Calculated properties

[PBEsol] Ni6BSi2 [P-62m], (10-10) biaxial strain, ε = -0.8%: length of lattice vector c = 2.791 Å, density = 7.787 g/cm³, avg. NN distance r_NN = 2.201 Å, minimum first-shell coordination distance d_min of Si = 2.319 Å, longest Si bond length in the first coordination shell = 2.355 Å, ε_⊥ (normal to the (10-10) plane) = 0.879 % [lab value: unstrained Ni6BSi2 (P-62m): a = 6.105, c = 2.895 Å (diffraction)]
[r2SCAN] ordered K0.5Li0.5TaO3 [R3m] (remark: doubtful): length of lattice vector c = 16.33 Å
[r2SCAN] Mo3Sb2 [R-3m] (remark: doubtful): length of lattice vector c = 20.23 Å
[r2SCAN] TaWO4 [P-42_1m], +1.5% [100] uniaxial strain: length of lattice vector c = 5.679 Å, density = 10.26 g/cm³, avg. NN distance r_NN = 1.999 Å, minimum first-shell coordination distance d_min of O = 1.947 Å, longest O bond length in the first coordination shell = 2.106 Å, average lateral strain = -0.607 %
[PBE] SrCaFe2O6 [P4/mmm], +1.5% biaxial strain in the (100) plane: length of lattice vector c = 7.740 Å, density = 4.918 g/cm³, avg. NN distance r_NN = 2.066 Å, minimum first-shell coordination distance d_min of Ca = 2.659 Å, longest Ca bond length in the first coordination shell = 2.707 Å, ε_⊥ (normal to the (100) plane) = -1.206 %
[rev-vdW-DF2] h-boron nitride [P6_3/mmc], +1.6% [11-20] uniaxial strain: length of lattice vector c = 6.553 Å, density = 2.277 g/cm³, avg. NN distance r_NN = 1.449 Å, minimum first-shell coordination distance d_min of B = 1.449 Å, longest B bond length in the first coordination shell = 1.463 Å, average lateral strain = -0.136 % [lab value: unstrained BN (hexagonal, P63/mmc): c = 6.66 Å (300 K), density = 2.2 g/cm³]
[PBEsol] HfTiN2 [P4/mmm], -0.5% biaxial strain in the (100) plane: length of lattice vector c = 4.346 Å, density = 10.17 g/cm³, avg. NN distance r_NN = 2.173 Å, minimum first-shell coordination distance d_min of Ti = 2.173 Å, longest Ti bond length in the first coordination shell = 2.187 Å, ε_⊥ (normal to the (100) plane) = 0.308 %
[r2SCAN] ordered Hf0.75Zr0.25O2 [P-4m2], (100) biaxial strain, ε = +1%: length of lattice vector c = 10.48 Å, density = 9.357 g/cm³, avg. NN distance r_NN = 2.053 Å, minimum first-shell coordination distance d_min of O = 2.044 Å, longest O bond length in the first coordination shell = 2.074 Å, ε_⊥ (normal to the (100) plane) = -0.775 %
[PBE] ordered In0.75Ga0.25N [P3m1], (10-10) biaxial strain, ε = +1.2%: length of lattice vector c = 11.52 Å, density = 6.401 g/cm³, avg. NN distance r_NN = 2.105 Å, minimum first-shell coordination distance d_min of N = 1.966 Å, longest N bond length in the first coordination shell = 2.221 Å, ε_⊥ (normal to the (10-10) plane) = -0.970 %
[PBE+D3(BJ)] AlBNAs [P-6m2], -2% [11-20] uniaxial strain: length of lattice vector c = 6.485 Å, density = 3.577 g/cm³, avg. NN distance r_NN = 1.865 Å, minimum first-shell coordination distance d_min of B = 1.865 Å, longest B bond length in the first coordination shell = 1.877 Å, average lateral strain = 0.386 %
[PBE+D3(BJ)] BrF3 (bromine trifluoride) [Cmc2_1], (001) biaxial strain, ε = +0.5%: length of lattice vector c = 6.008 Å, density = 3.331 g/cm³, avg. NN distance r_NN = 1.877 Å, minimum first-shell coordination distance d_min of F = 1.806 Å, longest F bond length in the first coordination shell = 2.140 Å [lab value: BrF3 (Cmc21): a = 5.315, b = 7.305, c = 6.624 Å (diffraction, on the paper's own axes)]
[r2SCAN] ScTaO4 (scandium tantalate) [I-4m2], +3% [100] uniaxial strain: length of lattice vector c = 10.12 Å, density = 5.986 g/cm³, avg. NN distance r_NN = 1.994 Å, minimum first-shell coordination distance d_min of Ta = 1.951 Å, longest Ta bond length in the first coordination shell = 2.046 Å, average lateral strain = -0.882 %
[PBE] La3ScO6 [R-3], (11-20) biaxial strain, ε = -0.5%: length of lattice vector c = 11.45 Å, density = 5.562 g/cm³, avg. NN distance r_NN = 2.230 Å, minimum first-shell coordination distance d_min of La = 2.377 Å, longest La bond length in the first coordination shell = 2.513 Å, ε_⊥ (normal to the (11-20) plane) = 0.464 %
[PBE] LaCeBr6 [P-6], +1% uniaxial strain along [11-20]: length of lattice vector c = 4.408 Å, density = 4.886 g/cm³, avg. NN distance r_NN = 3.072 Å, minimum first-shell coordination distance d_min of Br = 3.060 Å, longest Br bond length in the first coordination shell = 3.744 Å, average lateral strain = -0.245 %
[PBE] Na2PtO6 [R-3] (remark: doubtful): length of lattice vector c = 9.855 Å
[PBE] Ni2AlSb [P4mm], +3% biaxial strain in the (100) plane: length of lattice vector c = 5.270 Å, density = 7.311 g/cm³, avg. NN distance r_NN = 2.494 Å, minimum first-shell coordination distance d_min of Al = 2.421 Å, longest Al bond length in the first coordination shell = 3.025 Å, ε_⊥ (normal to the (100) plane) = -5.102 %